1T-HfSe2 was studied in PBE+D3(BJ), where its mean atomic volume equals 24.2 Å³ per atom.

RbLaO2 [R-3m] was studied in DFT-PBE, where its mean atomic volume equals 20.2 Å³ per atom. Experimentally, it has a volume of 19.82 Å³/atom (diffraction).

Within DFT-PBEsol, cubic Nb3Sn is found to have a mean atomic volume of 18.1 Å³ per atom. In experiments on it, the volume is 18.42 Å³/atom (diffraction).

YLuB4C4 [P4/m] was studied in DFT-PBEsol, where its mean atomic volume equals 9.7 Å³ per atom.

ZrGeSb [P4/nmm] was studied in SevenNet-0 (machine-learned potential), where its mean atomic volume equals 21.4 Å³ per atom.

Sr3AlN3 [P63/m, #176] was studied in PET-OMat-S (machine-learned potential), where its mean atomic volume equals 19.6 Å³ per atom.

Fe [Fm-3m] was studied in MEAM (force field), where its mean atomic volume equals 11.8 Å³ per atom. As measured, it has a volume of 11.58 Å³/atom (diffraction).

Within DFT (LDA), rock-salt CaO [Fm-3m] is found to have a mean atomic volume of 13.2 Å³ per atom. When CaO (Fm-3m) is measured, the volume is 13.91 Å³/atom (diffraction).

Within EAM (force field), Fe3PtPd2 [P4/mmm, #123] is found to have a mean atomic volume of 13.2 Å³ per atom.

Within DFT-PBE, CaSiGe [P3m1, #156] is found to have a mean atomic volume of 22.7 Å³ per atom.

LiSbS2 [C2/c, #15] was studied in PET-OMat-S (machine-learned potential), where its mean atomic volume equals 21.5 Å³ per atom.

ordered RbCl0.5I0.5 [P4/mmm, #123] was studied in DFT (r2SCAN), where its mean atomic volume equals 36.9 Å³ per atom.